Simulation summary

Within TM, LaCuAuGe2 (space group F222) is found to have a density of states within about 0.4 eV of the Fermi level of 0.271 states/eV per atom.

In the lab, InNbO4 (P2/c) shows a volume of 11.96 Å³/atom (diffraction). Within SCAN+rVV10, InNbO4 (space group Cmmm) is found to have a volume of 12 Å³/atom.

As measured, CuInTe2 (I-42d) has a thermal conductivity of 4.9 W/(m K) (chalcopyrite, 300 K) and a thermal conductivity of 4.4 W/(m K) (polycrystal, 98% dense, 300 K, absolute steady-state method). copper indium ditelluride (CuInTe2) (space group I-42d, no. 122) was studied in r2SCAN, where its lowest optical phonon at the zone centre (negative if imaginary) equals 51.25 cm⁻¹, its mean lattice thermal conductivity at 300 K equals 7.791 W/(m K), its lattice thermal conductivity across the c axis at 300 K equals 7.782 W/(m K), its lattice thermal conductivity along the c axis at 300 K equals 7.808 W/(m K) and its mean lattice thermal conductivity at 300 K with a single isotope of each element equals 7.888 W/(m K).

Within PBEsol, dimanganese boride (Mn2B) (space group I4/mcm, no. 140) (+2% (100) biaxial strain) is found to have a lowest optical phonon at the zone centre (negative if imaginary) of 215.9 cm⁻¹.

GeNaSb (space group P6_3mc, no. 186) (+2% (0001) biaxial strain) was studied in r2SCAN, where its lattice constant a equals 4.128 Å, its lattice constant c equals 11.60 Å, its density equals 4.217 g/cm³, its mean distance to the nearest neighbour equals 2.882 Å, its shortest distance from Ge to its first shell of neighbours equals 2.734 Å and its longest distance from Ge to its first shell of neighbours equals 2.734 Å.

Cu2GaInO4 (space group Pnnm, no. 58) was studied in PBEsol (remark: without LO-TO splitting), where its highest zone-center phonon equals 728 cm-1.

stannite CdCu2SiTe4 (ε_[100] = -2%, uniaxial) was studied in sX-LDA, where its volume equals 27 Å³/atom.

Within r2SCAN, ordered Zn0.25Hg0.75Te (space group R3m, no. 160) (with the lattice vectors of CdHg3Te4) is found to have a mean distance to the nearest neighbour of 2.815 Å and a mean distance from the Zn site to its 4 nearest neighbours of 2.767 Å.

AsNb3Si5 (space group C2, no. 5) was studied in PET-OMat-S (machine-learned potential), where its lowest optical phonon at the zone centre (negative if imaginary) equals 148.5 cm⁻¹.

Within HSE06, Ti2NbC2Si (space group P63mc) is found to have a density of states within about 0.4 eV of the Fermi level of 0.247 states/eV per atom.

Experimentally, BaGeF6 (R-3m) has a volume of 13.63 Å³/atom (diffraction). barium fluorogermanate (BaGeF6) (space group Fm-3m, no. 225) was studied in SCAN+rVV10, where its volume equals 21 Å³/atom.

Within HISS, TaNbCN (space group R3m) is found to have a volume of 11 Å³/atom.